DFT results

PBEsol+U predicts that rhombohedral La2CoMnO6 has a total (electronic + ionic) dielectric constant of 30.0. When La2CoMnO6 (monoclinic ordered double perovskite, P21/c) is measured, the static permittivity is 15.84 (ceramic, 300 K, infrared reflectivity fit).
r²SCAN gives strontium lanthanum tungsten oxide (SrLa2WO7) in P21/c a total (electronic + ionic) dielectric constant of 25.6.
GGA-PBEsol gives gadolinium scandium oxide (GdScO3) in Pnma a total (electronic + ionic) dielectric constant of 28.1. As measured, it has a static permittivity of 21 (orthorhombic perovskite, single crystal, 298 K).
r²SCAN predicts that zinc indium aluminum sulfide (ZnInAlS4) in I-4 has a total (electronic + ionic) dielectric constant of 8.4.
r²SCAN gives SrSiF6 in R-3m (remark: has imaginary modes) a total (electronic + ionic) dielectric constant of 8.5.
r²SCAN gives Sr3Ge2B6O16 in P-1 a total (electronic + ionic) dielectric constant of 8.4.
r²SCAN and HSE06 gives KLi6IrO6 in R-3m a total (electronic + ionic) dielectric constant of 9.8.
r²SCAN and r²SCAN+rVV10 gives AlSe in P63mc a total (electronic + ionic) dielectric constant of 7.7.
r²SCAN gives LaInS3 in Pnma a total (electronic + ionic) dielectric constant of 24.1.
r²SCAN predicts that forsterite (Mg2SiO4) has a total (electronic + ionic) dielectric constant of 6.9. In experiments on it, the static permittivity is 6.2 (forsterite, at 1 MHz).
r²SCAN gives Al4SiC4 in P63mc a total (electronic + ionic) dielectric constant of 14.5.
r²SCAN gives TeOF2 in P21 a total (electronic + ionic) dielectric constant of 10.5.
r²SCAN gives lithium zinc phosphide (LiZnP) in F-43m a total (electronic + ionic) dielectric constant of 14.2. In the lab, it shows a static permittivity of 9.6 (zincblende).
r²SCAN gives coulsellite (Na3CaMg3AlF14) a total (electronic + ionic) dielectric constant of 7.1.
r²SCAN gives tantalum oxide (Ta2O5) in Cmcm a total (electronic + ionic) dielectric constant of 14.8. Experimentally, Ta2O5 (phase not stated) has a static permittivity of 26.
r²SCAN gives AgHgAsS3 in Cc a total (electronic + ionic) dielectric constant of 20.9.
r²SCAN predicts that Sm4O4Se3 in Amm2 has a total (electronic + ionic) dielectric constant of 21.7.
r²SCAN predicts that K2Mg(CO3)2 in R-3m has a total (electronic + ionic) dielectric constant of 6.3.
r²SCAN predicts that CdSb2O6 in P-31m has a total (electronic + ionic) dielectric constant of 10.1.
r²SCAN predicts that SrAl2Si2O8 in P-3c1 has a total (electronic + ionic) dielectric constant of 6.3.
r²SCAN gives aphthitalite (K3Na(SO4)2) a total (electronic + ionic) dielectric constant of 7.4.
r²SCAN and r²SCAN+rVV10 gives Mg2TeS in R3m a total (electronic + ionic) dielectric constant of 7.1.
r²SCAN and HSE06 predicts that strontium copper fluoride (SrCuF5) in C2/c has a total (electronic + ionic) dielectric constant of 6.3.
r²SCAN predicts that LiPr2(CN2)2F3 in C2/c has a total (electronic + ionic) dielectric constant of 11.9.
r²SCAN+U+rVV10 and HSE06 predicts that CrSbF10 in P21/c has a total (electronic + ionic) dielectric constant of 4.5.
r²SCAN and HSE06 predicts that CuB2S4O16 in P-1 has a total (electronic + ionic) dielectric constant of 4.8.
r²SCAN and r²SCAN+rVV10 gives barium telluride (BaTe3) in P-421m a total (electronic + ionic) dielectric constant of 21.4.
r²SCAN and r²SCAN+rVV10 predicts that SrGe2F6 in C2/m has a total (electronic + ionic) dielectric constant of 7.0.
r²SCAN gives BaZrTeO6 in P-31c a total (electronic + ionic) dielectric constant of 11.5.
r²SCAN gives Ba3In2O5F2 in I4/mmm a total (electronic + ionic) dielectric constant of 22.5.
r²SCAN predicts that strontium titanium oxide (Sr2Ti3O8) in C2/m has a total (electronic + ionic) dielectric constant of 84.0.
r²SCAN and PBEsol+U gives bismuth ruthenium oxide (BiRuO4) in P21/c a total (electronic + ionic) dielectric constant of 77.7.